Computed values

When V_Mn[0] in AgMnSnSe₄ [Imma] (28-atom supercell) is calculated with DFT (PBEsol), the mean outward NN displacement Δr around the defect is 0.043 Å and the largest displacement of a host atom is 0.255 Å.
When AgCo₃IrAl₃ [P4mm] is calculated with r2SCAN meta-GGA, the magnetic moment is 0.70 Bohr magnetons per atom.
When As substituting for P (7-fold site) in Na6WP4 [P63mc] (1 in 16) is calculated with HISS, the calculated largest eigenvalue gap in the neighborhood of the Fermi level is 2.057 eV and the calculated E_gap (HOMO-LUMO) is 2.057 eV.
When the (001) face of Sr₂Rh₃Sb₄ [Fmmm] (6.6-Å-thick slab) is calculated with HSE06 hybrid DFT, the calculated band gap Eg is 0.00 eV.
We ran HSE06 hybrid DFT on Sn_Si in barium magnesium disilicate [C2/c] (site fraction 1/8) and found that its lattice parameter a is 8.481 Å, its b-axis length is 10.87 Å, its c-axis length is 8.526 Å, its average bond length at the dopant site (4 nearest neighbors) is 1.936 Å and its relative change in volume per atom is 2.383 %.
When Mn_Ru in filled skutterudite PrRu₄As₁₂ (site fraction 1/8) is calculated with HSE06 hybrid DFT, the average DOS within approximately ±0.4 eV of the Fermi level is 0.280 states/eV per atom, the spin polarization P close to the Fermi level is 56.32 %, the total spin moment per cell is 7.384 μ_B and the max. atomic spin moment ms is 3.170 μ_B.
When the (100) face of Na₅HCl₄ [I4/mmm] (7.8-Å-thick slab) is calculated with WC, the calculated band gap Eg is 3.54 eV.
We ran DD-r2SCANH on Te_S (site 3 of 3) in ordered MoS₁.₅Se₀.₅ [P-6m2] (site fraction 1/18) and found that its calculated largest eigenvalue gap in the neighborhood of the Fermi level is 0.982 eV and its calculated E_gap (HOMO-LUMO) is 0.982 eV. Experiment gives MoS1.5Se0.5 (alloy, P63/mmc) an optical gap of 1.79 eV (1 layer, photoluminescence).
When V_Ti[0] (next to 2 C and 4 O) in Ti₄CO₅ [P-1] (30-atom supercell) is calculated with WC, the average DOS within approximately ±0.4 eV of the Fermi level is 0.257 states/eV per atom.
When Ga₄SiO₈ [C2/m] is calculated with HSE06 hybrid DFT, the V/N is 10.5 Å³ per atom.
When the (001) face of Ta₂RuPt [C2/m] (14.5-Å-thick slab) is calculated with r2SCAN meta-GGA, the specific surface energy is 2.37 J/m^2.
We ran DFT (PBEsol) on Ca₂MnO₃ [Immm] and found that its V/N is 12.5 Å³ per atom.
We ran DFT (PBEsol) on Ge_Ni in awaruite (Ni₃Fe) (site fraction 1/24) and found that its energy of substitution is -0.19 eV.
When the (100) face of BaLaS₂F [P4/nmm] (8.3-Å-thick slab) is calculated with HSE06 hybrid DFT, the calculated minimum direct band gap is 2.483 eV.
We ran HSE12s on the (100) face of MnNi₂Zn [I4/mmm] (7.5-Å-thick slab) and found that its magnetic moment is 1.48 Bohr magnetons per atom.
We ran HSE06 hybrid DFT on W₂O₃IBr₃ [Cm] (remark: doubtful: it includes the strain energy of another functional's geometry) and found that its alloy formation enthalpy from the C2/m parent compounds W₂O₃I₄ and W₂O₃Br₄ is -11.00 meV/atom.
We ran DFT (PBEsol) on Cd substituting for Ca in Ca2RhAgN [P4/mmm] (1 in 12) and found that its average DOS within approximately ±0.4 eV of the Fermi level is 0.381 states/eV per atom.
We ran rVV10 on a 2D sheet of UO₂Br [Cmcm] (2 monolayers) (remark: doubtful: the gap is so narrow that the bands may be crossed or inverted) and found that its calculated band gap Eg is 0.05 eV.
When Ti₃MoC₃ [Cmcm] is calculated with DFT (PBEsol), the V/N is 11.0 Å³ per atom.
We ran HSE06+D3(BJ) on Be_Si in InSiTe₃ [P-31m] (site fraction 1/6) and found that its calculated largest eigenvalue gap in the neighborhood of the Fermi level is 0.513 eV and its calculated E_gap (HOMO-LUMO) is 0.000 eV.
We ran HSE06 hybrid DFT on Ag₂CuIn₄ [C2/m] and found that its average DOS within approximately ±0.2 eV of the Fermi level is 0.327 states/eV per atom.
We ran SevenNet-0 (machine-learned potential) on RuNiCu₂ [R3m] and found that its Hill shear modulus is 37.96 GPa, its isotropic Young's modulus in the Voigt–Reuss–Hill (VRH) scheme is 105.9 GPa, its elastic constant C11 is 234.8 GPa, its elastic constant C12 is 161.6 GPa, its elastic constant C13 is 116.5 GPa and its elastic constant C33 is 261.6 GPa.
When the (010) face of thallium manganese chloride [Pnma] (5.6-Å-thick slab) is calculated with HSE06 hybrid DFT, the mean nearest-neighbour (NN) spacing is 2.496 Å, the geometric slab thickness excluding atomic radii is 6.330 Å and the shortest interatomic contact is 2.295 Å.
When Sr2Bi2O2S3 [C2/m] is calculated with DFT (PBEsol), the calculated band gap Eg is 1.36 eV.
When the (10-11) face of MgRh₂Bi₄ [R-3m] (11.6-Å-thick slab) is calculated with HISS (remark: doubtful), the average DOS within approximately ±0.2 eV of the Fermi level is 0.477 states/eV per atom.
When Ta substituting for Nb (4-fold site) in Nb3S [C2] (1 in 24) is calculated with HSE06 hybrid DFT, the energy of substitution is 0.35 eV.
When the (100) surface of ScPd2Cu [I4/mmm] (4.0 Å film) is calculated with HSE06 hybrid DFT, the average DOS within approximately ±0.2 eV of the Fermi level is 0.407 states/eV per atom.
We ran DFT (PBEsol) on Ta₄WMn₅ [P4/mmm] and found that its average DOS within approximately ±0.2 eV of the Fermi level is 0.451 states/eV per atom, its Hill shear modulus is 114.8 GPa, its isotropic Young's modulus in the Voigt–Reuss–Hill (VRH) scheme is 301.4 GPa, its elastic constant C11 is 486.7 GPa, its elastic constant C12 is 161.5 GPa and its elastic constant C13 is 157.9 GPa.
We ran HSE06 hybrid DFT on Ca_Bi in GeBi₂Te₄ [R-3m] (site fraction 1/8) and found that its calculated largest eigenvalue gap in the neighborhood of the Fermi level is 1.107 eV and its calculated E_gap (HOMO-LUMO) is 0.000 eV. In the lab, undoped GeBi2Te4 (R-3m) shows a band gap of 0.23 eV.
We ran HSE06 hybrid DFT on the (11-20) surface of BeZn2Se2Te [P3m1] (6.0 Å film) and found that its calculated band gap Eg is 2.71 eV.
When C_B (next to 2 As and 2 Sb) in B₅P₂As₂Sb [Imm2] (site fraction 1/25) is calculated with DFT (PBEsol) (remark: doubtful), the energy of substitution is 2.22 eV.
We ran DFT (PBEsol) on Na₂LiTeF [P4/mmm] (remark: doubtful: the cell and its end members may not have kept one structure) and found that its alloy formation enthalpy from the Pm-3m parent compounds Na₃TeF and Li₃TeF is 40.22 meV/atom.